Computed values

Compound; Symmetry; expt.; Theory; Calculated energy gap [eV]
ZnSiN2; P-4m2; -; r2SCAN meta-GGA; 3.13
strontium germanate (SrGeO₃); Ia3̄; SrGeO3 (cubic perovskite, Pm-3m): band gap = 2.8 eV; GGA-PBEsol; 2.17
barium diselenide (BaSe₂); P6₃/mmc; -; HSE06+D3; 2.44
Pb₂Mg₃₁Zr₁₅O₆₄; Pm; -; HSE06 hybrid DFT; 2.80
Li₇NbO₆; R3; -; HSE06 hybrid DFT; 5.47
Ba₂PdSe; R3̄m; -; r²SCANh; 1.44
Sc₃In₂Te₆; C2/m; -; r²SCAN+rVV10; 0.00
Ga₃AsSe₃; Pc; Ga2.25As0.75Se2.25 (alloy, sphalerite, F-43m): band gap = 1.7 eV (conductivity and Hall vs temperature); r²SCAN+rVV10; 1.27
cesium oxide (Cs₂O); I4/m; Cs2O (R-3m): band gap = 2.0 eV (n-type); r²SCAN+rVV10; 0.38
Ba₄HfTi₃O₁₂; I4mm; -; HSE06 hybrid DFT; 3.64
La₄C₃; I4̄3d; -; r²SCAN+rVV10; 0.22
Mg₂CdTe₃; Cc; -; HSE06 hybrid DFT; 2.71